[WC] ReSnS4 (Pmma) (remark: doubtful: the cells may differ in a second way, such as a distortion that only some of them made, so their differences needn't come from the stated change): E_form = -0.3 eV atom⁻¹
[WC] FePb (P6/mmm), spins up-up-down: calculated bandgap energy = 0.0 eV
[DFT-HSE06] SnCoFeCuGe (Pmma), ↑↓↑↓ spin order (remark: doubtful): total energy with respect to the ferromagnetically initialised state = 185.6 meV per Fe atom
[PET-OMAD-S+D3(BJ) (machine-learned potential)] CH3N3O2S (P-1): cell volume per atom = 11 A^3/atom [expt.: volume = 11.45 Å³/atom (120 K, diffraction)]
[r2SCAN+D3(BJ)] ZrP2O6H2 (P-3m1), biaxially strained by +0.8% in the (0001) plane: electron effective mass m* = 1.00 m_0
[DFT-PBEsol] InCd2AgS4 (I-42m): Debye characteristic temperature from elastic data = 214.2 K
[DFT-r2SCAN] TaHf3SiGe (Aem2): E_form = -0.7 eV atom⁻¹
[PET-OMat-S (machine-learned potential)] MnCo4AgSe8 (F-43m): arithmetic mean of the Voigt and Reuss shear moduli = 30.41 GPa, E_VRH = 80.43 GPa, elastic modulus C11 = 105.0 GPa, elastic modulus C12 = 60.65 GPa, elastic modulus C44 = 37.56 GPa, VRH Poisson's ratio = 0.322